First-principles data

We ran DFT (PBE) on Fe3CoPd4Ni4 in Pmm2 and found that its magnetic moment is 1.2 μB/atom.

We ran DFT (PBE) on Li2TaNbO6 in P4/m (at 4 GPa) and found that its computed band gap is 2.0 eV.

We ran PET-OMat-S (machine-learned potential) on Au₃Cu₃Sn₂ in #38 (-1.5% uniaxial strain along [010]) and found that its volume is 17 Å³/atom.

We ran DFT (PBEsol) on MnTe in #225 and found that its volume is 22 Å³/atom. As measured, MnTe (P63/mmc) has a volume of 25.70 Å³/atom (300 K, diffraction).